half-Heusler GdPdBi by r2SCAN+D4 (remark: in its own antiferromagnetic order) -> net spin moment 0.0 Bohr magnetons per atom
MnV2O4 [Fd-3m] by PBE0 -> Mn spin moment 4.03 μB, V spin moment 1.56 μB [measured: ordered moment 4.2 μB (for Mn, roughly, at 5 K, by neutron diffraction, on a powder), ordered moment 1.3 μB (for V, roughly, at 5 K, by neutron diffraction, on a powder)]
karrooite (MgTi2O5) [Cmcm] by DFT-r2SCAN -> formation enthalpy -3.3 eV/atom [measured: formation enthalpy -2509.3 kJ/mol (298 K, solution calorimetry)]
hexaindium heptasulfide [P2₁/m, No. 11] by DFT-HSE06 -> formation enthalpy -0.6 eV/atom
alpha-lithium iridate [C2/m, No. 12] by AM05 -> c33 183 GPa, c44 52.2 GPa, c66 65.9 GPa
InNbO4 [P2/c] by DFT-r2SCAN -> cell volume per atom 12 A^3/atom [measured: volume 11.96 Å³/atom (diffraction)]
NaBa₂Cu₃S₅ [C2/m, No. 12] by DFT-PBE -> cell volume per atom 22 A^3/atom [measured: volume 21.12 Å³/atom (150 K, diffraction)]
Li₂SO₄·H₂O [P2₁, No. 4] by vdW-DF-cx -> calculated smallest direct band-gap energy Eg,dir 5.89 eV
columbite cobalt niobate by PBE+U -> formation enthalpy -2.7 eV/atom
tetragonal strontium molybdate by vdW-DF-cx -> cell volume per atom 14 A^3/atom [measured: volume 14.71 Å³/atom (diffraction)]
Cu₃Mg(OH)₆Cl₂ [P-3m1, No. 164] by r2SCAN+rVV10 -> formation enthalpy -1.2 eV/atom
wurtz-stannite Li₂CdGeS₄, on the r2SCAN structure by HISS -> calculated bandgap energy 4.0 eV [measured: band gap 3.05 eV (powder, diffuse reflectance)]
cotunnite-type lead(II) bromide, on the r2SCAN+rVV10 structure by G₀W₀@r2SCAN, plus r2SCAN's shift by spin-orbit coupling -> calculated bandgap energy 4.0 eV [measured: band gap 4.23 eV (from exciton spectrum)]
LiSn₂As₂ [R-3m, No. 166] by HSE06+D3 -> cell parameter a 3.920 angstrom, c lattice constant 24.517 angstrom
tolbachite (cupric chloride) [C2/m, No. 12] by MS2 -> calculated bandgap energy 1.6 eV
MnPt [P4/mmm] by BEEF-vdW -> formation enthalpy -0.6 eV/atom
LiSrBO₃ [P2₁/c, No. 14] by r2SCAN+D4 -> calculated smallest direct band-gap energy Eg,dir 5.51 eV
rock-salt AgBr [Fm-3m] by rev-vdW-DF2 -> G_iso 10.1 GPa, E (polycrystalline average) 28.1 GPa, aggregate Poisson's ratio 0.398, c11 69.8 GPa, c12 33.8 GPa, c13 33.8 GPa [measured: shear modulus 9 GPa (rocksalt), Young's modulus 24.7 GPa, Poisson's ratio 0.398 (rock salt, 298 K, Hill average of single-crystal constants, ultrasonic pulse), C11 56.3 GPa (rock-salt, single crystal, 300 K), C12 33 GPa (rock-salt, single crystal, 300 K)]
SrMn₂As₂ [P-3m1, No. 164] by PBE0 -> formation enthalpy -1.0 eV/atom
chalcopyrite CdGeAs2 [I-42d] by r2SCAN+D4 -> bulk modulus B 63 GPa [measured: bulk modulus 69.7 GPa]
LaCoGe₃ [I4mm, No. 107] by B3LYP -> TD 338 K
TlTiO(PO4) [Pna21] by B3LYP (remark: of the electrons alone, at long wavelengths) -> refractive index 1.94, optical anisotropy Δn 0.0473
Ba3Tb2P4S16 [Pbcn] by SCAN -> cell parameter a 19.253 angstrom, b 10.328 angstrom, c lattice constant 12.675 angstrom [measured: a = 19.113, b = 10.261, c = 12.616 Å (293 K, diffraction, on the paper's own axes)]
manganese iodide [P-3m1, No. 164] by r2SCANh -> Mn spin moment 4.61 μB [measured: ordered moment 4.6 μB (hexagonal, for Mn, neutron diffraction)]